Computed values

| Compound | Space group | System | Functional | Remark | Result | experimental value |
|---|---|---|---|---|---|---|
| RbScO₂ | #122 | - | GGA-PBEsol | - | elastic constant C13 40.15 GPa; elastic constant C33 47.37 GPa; elastic constant C44 22.47 GPa; Poisson's ratio (Hill average) 0.334; longitudinal speed of sound in a polycrystal 4.522 km/s; transverse speed of sound in a polycrystal 2.260 km/s | - |
| AuAgCuIn₃ | #12 | neutral Au-on-Ag antisite defect (Au_Ag), 36-atom cell, μi = μi(pure element) | BEEF-vdW | doubtful: it includes the strain energy of another functional's geometry | defect formation energy -0.29 eV | - |
| Ta2Co | I4/mcm | Sb substituting for Ta, 1 in 16 | HSEsol | - | density of states within about 0.4 eV of the Fermi level 0.625 states/eV per atom | - |
| LaAgW₂O₈ | #82 | - | GGA-PBEsol | - | calculated band gap 2.79 eV | - |
| zircon-type LuVO₄ | - | P incorporated on the O sublattice (P_O), P doping level: 4.17% | DD-r2SCANH | - | calculated widest gap near the Fermi level 2.465 eV; calculated gap between filled and empty levels 2.465 eV; net spin moment of the cell 1 μB; largest spin moment on one atom 0.388 μB | undoped LuVO4 (I41/amd): band gap = 3.87 eV (luminescence excitation spectra) |
| Cr₅MnRh₆ | #65 | Fe incorporated on the Cr sublattice (Fe_Cr) (site 3 of 3), site fraction 1/15 | GGA-PBEsol | not the ground state; doubtful | substitution energy -0.08 eV | - |
| WTiSiGe₃ | #5 | (100) surface, 4.2-Å-thick slab | MGGAC | - | calculated band gap 0.00 eV | - |
| Ca₂PbBr₆ | #12 | 2D sheet, 2L | rVV10 | - | calculated smallest direct gap 3.436 eV | - |
| PtPd₃Au₂ | #123 | - | r2SCAN+SOC | - | density of states within about 0.4 eV of the Fermi level 0.995 states/eV per atom | - |
| YFe6Ga6 | Immm | neutral Fe-on-Ga antisite (site 2 of 3), 26-atom cell | GGA-PBEsol | - | density of states within about 0.4 eV of the Fermi level 0.635 states/eV per atom; spin polarisation near the Fermi level -25.88 %; net spin moment of the cell 23.66 μB; largest spin moment on one atom 2.644 μB | - |
| Fe₃As | #194 | (101̄0) surface, 13.0-Å-thick slab | mBEEF | - | work function 4.55 eV | - |
| VSiTe | #129 | Se incorporated on the Te sublattice (Se_Te), site fraction 1/8 | HSE06+D3(BJ) | - | substitution energy -0.41 eV | - |
| Ba₂TeH₂ | #139 | (101) surface, 12.4-Å-thick slab | HSE06 | - | ionization energy 3.01 eV | - |
| 1T-TaS2 | P-3m1 | Cr substituting for Ta, 1 in 9 | HSE06 | - | density of states within about 0.4 eV of the Fermi level 0.333 states/eV per atom; spin polarisation near the Fermi level -2.61 %; net spin moment of the cell 2.478 μB; largest spin moment on one atom 2.802 μB | - |
| Nb₃Rh | #225 | (110) surface, 4.5-Å-thick slab | HISS+SOC | - | density of states within about 0.2 eV of the Fermi level 0.580 states/eV per atom | - |
| PtCu₄ | #139 | (101) surface, 10.8-Å-thick slab | r²SCAN | - | calculated band gap 0.00 eV | - |
| Hf₄SiN₂ | #63 | In incorporated on the Si sublattice (In_Si), site fraction 1/4 | r²SCAN | - | lattice constant a 3.375 Å; lattice constant b 10.94 Å; lattice constant c 11.35 Å; mean distance from the doped site to its 6 nearest neighbours 2.773 Å; change in volume per atom 2.022 % | - |
| Zr₂MnRh | - | thin film exposing the (110) face, thickness ≈ 11 Å | EV93 | - | work function 3.48 eV | - |
| BaSr15 | P4/mmm | neutral Ba interstitial, 32-atom cell | r²SCAN | - | largest shift of a host atom 1.563 Å | - |
| MgMoF₆ | #163 | vanadium incorporated on the Mo sublattice, site fraction 1/6 | r²SCAN | doubtful: two programs disagree under PBEsol | net spin moment of the cell 11 μB | - |
| Ta₅W₄Pd | #123 | (101) surface, 12.7-Å-thick slab | SG4 | doubtful: it includes the strain energy of another functional's geometry | surface energy 3.50 J/m2 | - |
| CdIn4Sb4S | Cm | - | HSE06 | - | calculated widest gap near the Fermi level 0.217 eV; calculated gap between filled and empty levels 0.217 eV | - |
| ZrCrNi₄ | #216 | Ta incorporated on the Zr sublattice (Ta_Zr), site fraction 1/4 | OFR2 | not the ground state | density of states within about 0.4 eV of the Fermi level 0.958 states/eV per atom; spin polarisation near the Fermi level 4.40 %; net spin moment of the cell 18.76 μB; largest spin moment on one atom 3.354 μB | - |
| Ti4AlSiC2 | P-6m2 | - | GGA-PBEsol | - | elastic constant C33 305.3 GPa; elastic constant C44 134.3 GPa; Poisson's ratio (Hill average) 0.191; longitudinal speed of sound in a polycrystal 8.699 km/s; transverse speed of sound in a polycrystal 5.376 km/s; elastic Debye temperature 748.9 K | - |
| CaPtGe | #14 | (001) surface, 3.5-Å-thick slab | HISS | - | work function 3.63 eV | - |
| LaRhAl₂ | #63 | - | r²SCAN | - | energy of formation -0.84 eV/atom | - |
| ScCu₄P₂ | - | thin film exposing the (112̄0) face, approximately 8 Å thick, indexed in the ordered unit cell, with Co on the outermost Cu sites | HSE12 | - | largest spin moment on one atom 1.977 μB | - |
| Rb₂HgO₂ | #139 | (110) surface, 11.6-Å-thick slab | HLE17 | - | calculated smallest direct gap 2.853 eV | - |
| Sr₂Ca₂SiGe₃N₄ | #6 | - | N12 | - | volume 16.3 Å³/atom | - |
| LaHCl2 | R3m | sheet, 1 layer | optB88-vdW | doubtful: it includes the strain energy of another functional's geometry | energy of formation -2.05 eV/atom | - |
| Y₃Ru₂In | #123 | (110) surface, 9.7-Å-thick slab | EV93 | - | density of states within about 0.2 eV of the Fermi level 0.802 states/eV per atom | - |
| Au₄Ag₅In | #12 | (100) surface, 14.5-Å-thick slab | r²SCAN | - | mean distance to the nearest neighbour 2.848 Å; distance between the film's outermost nuclei 13.05 Å; shortest distance between two atoms 2.798 Å | - |